Calculated properties

Compound & Space group & System & Method & Remark & Result & lab value \\
\hline
LaPt$_4$Si$_2$ & Cmmm, #65 & treated as non-magnetic & DFT (PBE) & - & mass density 13.07 g/cc; cohesive energy E$_c$ 5.91 eV/atom; D(E$_F$) 0.94 per eV per atom & - \\
WTeSe & P6$_3$mc, #186 & - & r²SCAN+D4 & - & energy of exfoliation 21.9 meV/Å² & - \\
ZnGaAlTe$_4$ & I$\bar{4}$, #82 & - & DD-r²SCANH with spin-orbit coupling & - & lowest direct band-to-band transition energy minus band gap in DD-r2SCANH 0.28 eV & - \\
vaesite (nickel disulfide) & - & - & DFT (r2SCAN) & - & maximum local magnetic moment 1.31 μB; μ_0M_s 0.00 T; lowest energy among non-FM spin configurations, referenced to FM -90 meV per magnetic atom & ordered moment 1.17 μB (for Ni, 4.2 K, neutron powder diffraction) \\
MnSbF$_8$ & C2/c, #15 & - & r²SCAN+U+rVV10 & the magnetic order is undecided & magnetic moment per atom 0.0 μB/atom & - \\
SrFe$_2$O$_4$ & Ama2, #40 & - & r²SCAN+U & - & mass density 4.15 g/cc; energy relative to competing phases 27 meV/atom & - \\
VMo$_3$ & Fm$\bar{3}$m, #225 & - & DFT (r2SCAN) & - & volume 15 A^3/atom & - \\
LaB$_3$O$_6$ (lanthanum metaborate) & C2, #5 & - & DD-r²SCANH with spin-orbit coupling & - & lowest direct band-to-band transition energy minus band gap in DD-r2SCANH 0.18 eV & - \\
La$_3$SnN & Pm$\bar{3}$m, #221 & - & DFT (r2SCAN) & - & mass density 6.83 g/cc; energy relative to competing phases -39 meV/atom; cohesive energy E$_c$ 5.11 eV/atom; D(E$_F$) 0.63 per eV per atom & - \\
Zn2ThSiN4 & I-42m & - & hybrid DFT (HSE06) & - & magnetic moment per atom 0.0 μB/atom & - \\
MgMnSn & P4/nmm & - & r²SCAN+rVV10 & - & calculated E$_g$ 0.0 eV & - \\
VCrFeSb3 (vanadium chromium iron antimonide) & R3c, #161 & - & DFT (r2SCAN) & - & shear modulus μ 42 GPa; Young modulus 106 GPa & - \\